{"formula": "C₄H₁₂F₄O₂Se₂Sn₂", "sg": "P1̄", "xc": "r2SCAN+D3(BJ)", "lowest zone-center optical phonon frequency (negative if imaginary) [cm⁻¹]": 49.89}
{"formula": "uranium nickel arsenide (UNiAs₂)", "sg": "P4/nmm", "xc": "DFT-r2SCAN", "remark": "not the ground state; doubtful: it includes the strain energy of another functional's geometry", "enthalpy of formation [eV/atom]": -0.73}
{"formula": "hcp Ti", "case": "-0.5% biaxial strain in the (11-20) plane", "xc": "spline MEAM (force field)", "cell volume per atom [Å³ per atom]": 17.3, "experiment": "unstrained Ti (P63/mmc): volume 17.66 Å³/atom (diffraction)"}
{"formula": "CdBr3", "sg": "C2", "xc": "DFT-HSE06", "electron effective mass [m_0]": 0.96}
{"formula": "strontium hafnium ruthenium oxide (Sr₂HfRuO₆)", "sg": "C2/m", "case": "at 10 GPa", "xc": "DFT-r2SCAN", "electronic DOS in a window of about ±0.2 eV centered on the Fermi energy [states/eV per atom]": 0.260, "spin polarization P close to the Fermi level [%]": -100, "largest on-site spin moment [Bohr magnetons]": 1.442}
{"formula": "PtCu₆Al₇ intermetallic", "sg": "P2/m", "xc": "DFT-PBEsol", "bulk modulus B_0 [GPa]": 130}
{"formula": "CoAgCu₆ intermetallic", "sg": "Pmm2", "xc": "EAM (force field)", "bulk modulus B_0 [GPa]": 120}
{"formula": "ScInS2", "sg": "P63/mmc", "case": "-1% biaxial strain in the (10-10) plane", "xc": "DFT-r2SCAN", "electron effective mass [m_0]": 0.40}
{"formula": "nickel platinum silicide (NiPt₃Si₈)", "sg": "Pm3̄m", "xc": "SCAN+rVV10", "remark": "doubtful", "real part of the complex refractive index at 589 nm": 3.598, "optical extinction coefficient at a wavelength of 589 nm": 1.612}
{"formula": "Sc8SnSi3N2", "sg": "Amm2", "xc": "DFT-r2SCAN", "density [g/cm³]": 3.758, "avg. NN distance r_NN [Å]": 2.388, "a-axis length [Å]": 6.024, "length of lattice vector b [Å]": 6.022, "unit-cell edge length c [Å]": 14.39, "mean distance d_avg of the 9 nearest atoms from the Si site [Å]": 2.954}
{"formula": "silver iodide (AgI₃)", "sg": "R3̄m", "case": "at 4.5 GPa", "xc": "DFT-r2SCAN", "change in cell volume [%]": -14.90}
{"formula": "iron ruthenium silicide (FeRu₅Si₄)", "sg": "P4/mmm", "xc": "DFT-PBEsol", "remark": "not the ground state", "lowest zone-center optical phonon frequency (negative if imaginary) [cm⁻¹]": 49.64}
{"formula": "Hg₅ZnS₂Te₄", "sg": "P3m1", "case": "-1% uniaxial strain along [1-100]", "xc": "Stillinger-Weber (force field)", "cell volume per atom [Å³ per atom]": 29.5}
{"formula": "cubic SrVO₃", "sg": "Pm3̄m", "case": "+4.5% shear strain between [110] and [001]", "xc": "DFT-r2SCAN", "total magnetic moment per atom [Bohr magnetons per atom]": 0.20}
{"formula": "cesium manganese fluoride (CsMnF₆)", "sg": "R3̄m", "xc": "DFT-r2SCAN", "density [g/cm³]": 3.690, "avg. NN distance r_NN [Å]": 1.931, "mean distance d_avg of the 6 nearest atoms from the Mn site [Å]": 1.770}
{"formula": "ordered Hg₀.₂Zn₀.₈Se₀.₂Te₀.₈", "sg": "Cm", "case": "at 4.5 GPa", "xc": "Stillinger-Weber (force field)", "cell volume per atom [Å³ per atom]": 26.4}
{"formula": "barium holmium nickel oxide (BaHo₂Ni₂O₇)", "sg": "C2/m", "xc": "PBE+U", "cell volume per atom [Å³ per atom]": 12.4}
{"formula": "ordered Sn₀.₇₅Si₀.₂₅SSe", "sg": "P2/m", "case": "+0.75% biaxial strain in the (100) plane", "xc": "PET-OMAD-S+D3(BJ) (machine-learned potential)", "remark": "doubtful: it relaxed to a cell whose proportions differ from the given one's by over 8%", "strain energy [meV/atom]": 0.998, "average of the two in-plane principal stresses (tension taken as positive) [GPa]": 1.003}
{"formula": "hexagonal-diamond Ge", "case": "+3% shear strain between [0001] and [1-100]", "xc": "N12", "strain energy [meV/atom]": 2.440, "τ [GPa]": 1.162}
{"formula": "V5CrRu4", "sg": "P4/mmm", "xc": "optPBE-vdW", "enthalpy of formation [eV/atom]": -0.25}
{"formula": "K2SrMnV2O8", "sg": "P-3m1", "xc": "DFT-PBEsol", "remark": "doubtful", "hole effective mass m_h* harmonically averaged over directions [m_0]": 6.264}
{"formula": "RhPtNiGa", "sg": "F-43m", "xc": "DFT-PBEsol", "enthalpy of formation [eV/atom]": -0.37}
{"formula": "LiAgHgSnS3Te", "sg": "Cm", "xc": "TASK", "calculated E_gap [eV]": 0.72}
{"formula": "Mn₂Cu₃Al intermetallic", "sg": "P4mm", "xc": "DFT-r2SCAN", "electronic DOS in a window of about ±0.2 eV centered on the Fermi energy [states/eV per atom]": 0.396, "spin polarization P close to the Fermi level [%]": -28.11, "largest on-site spin moment [Bohr magnetons]": 3.901, "experiment": "Mn2Cu3Al (cubic, Fd-3m): ordered moment 4.5 μB (for Mn, 4.2 K)"}
{"formula": "Mg2GeO4", "sg": "Fd-3m", "case": "at 10 GPa", "xc": "DFT-HSE06", "calculated lowest direct bandgap [eV]": 5.704, "hole effective mass m_h* harmonically averaged over directions [m_0]": 0.924, "experiment": "Mg2GeO4 (spinel, Fd-3m): optical gap 5.1 eV (film, spectroscopic ellipsometry)"}
{"formula": "Ag₂CoGeSe₄", "sg": "Pmn2₁", "xc": "SevenNet-0 (machine-learned potential)", "remark": "not the ground state", "polycrystalline shear modulus in the Voigt-Reuss-Hill approximation [GPa]": 11.16, "VRH Young's modulus [GPa]": 30.61, "Hill-averaged Poisson ratio": 0.372, "polycrystalline P-wave velocity [km s⁻¹]": 3.130, "transverse acoustic velocity v_T in polycrystalline form [km s⁻¹]": 1.414, "elastic Debye temperature θ_D [K]": 163.1}
{"formula": "Cs₂MnCl₅Br", "sg": "I4mm", "case": "spins 120° spiral", "xc": "HSE12s", "calculated E_gap [eV]": 1.84}
{"formula": "Ga4P3N", "sg": "Pm-3m", "case": "on the lattice of Ga4As3N", "xc": "BEEF-vdW", "bulk modulus B_0 [GPa]": 42}
{"formula": "ordered LiBr₀.₅I₀.₅", "sg": "P4/mmm", "xc": "PET-OMat-S (machine-learned potential)", "enthalpy of formation [eV/atom]": -1.45}
{"formula": "Zn3Sn2Se5", "sg": "I4/mmm", "xc": "DFT-PBEsol", "cell volume per atom [Å³ per atom]": 21.7}
{"formula": "CoPt₇ intermetallic", "sg": "I4/mmm", "case": "+0.8% biaxial strain in the (001) plane", "xc": "EAM (force field)", "cell volume per atom [Å³ per atom]": 14.6}
{"formula": "Ga₃In₄As₄Sb₃", "sg": "R3m", "case": "at 2 GPa", "xc": "DFT-r2SCAN", "a-axis length [Å]": 4.282, "unit-cell edge length c [Å]": 73.37, "density [g/cm³]": 5.700, "avg. NN distance r_NN [Å]": 2.541, "minimum distance from Sb to its nearest neighbors [Å]": 2.624, "largest Sb–ligand distance in the first coordination shell [Å]": 2.804}